GeSi5P7N (Pm) by PBE (remark: doubtful: the gap is so narrow that the bands may be crossed or inverted) -> computed bandgap 0.05 eV
ZnGeBr6 (R3), sheet, 1L by PBEsol+D3 -> computed bandgap 1.31 eV
K3NaTe2 (P-4m2) by HSEsol -> computed bandgap 2.73 eV
fcc Cu, (110)-oriented surface, t_film = 7.6 Å by AM05 -> computed bandgap 0.00 eV [experiment: bulk Cu (Fm-3m): band gap = 0 eV (a metal, no gap)]
Si2N2O (Cmc21), (110) surface, 9.4 Å film by HSE06@PBE -> computed bandgap 5.17 eV
VMnLiO4 (Cmcm) by HSEsol (remark: not the ground state) -> computed bandgap 2.35 eV
B3As2N (Cmc2_1) by GFN1-xTB (tight binding) -> computed bandgap 2.85 eV
LiSbTe2 (P-3m1), (10-10)-oriented surface, t_film = 3.7 Å by HSE06 -> computed bandgap 0.00 eV
NaHFCl (R3m), (11-20) surface, 6.1 Å film by PBE0@PBE -> computed bandgap 6.88 eV
NbW2Si6 (C2/m), (100) surface, 16.0 Å film by optB88-vdW -> computed bandgap 0.00 eV
K2MgH2F2 (I4/mmm), (001) surface, 6.6 Å film by HSE06@PBE -> computed bandgap 4.35 eV
ordered Hf0.5Ti0.5O2 (P2/c), (001)-oriented surface, t_film = 7.6 Å by r2SCAN -> computed bandgap 2.77 eV [experiment: Hf0.5Ti0.5O2 (orthorhombic, Pbcn): optical gap = 3.42 eV (film, annealed, indirect allowed transition, XPS Hf:Ti 0.38:0.62, optical absorption)]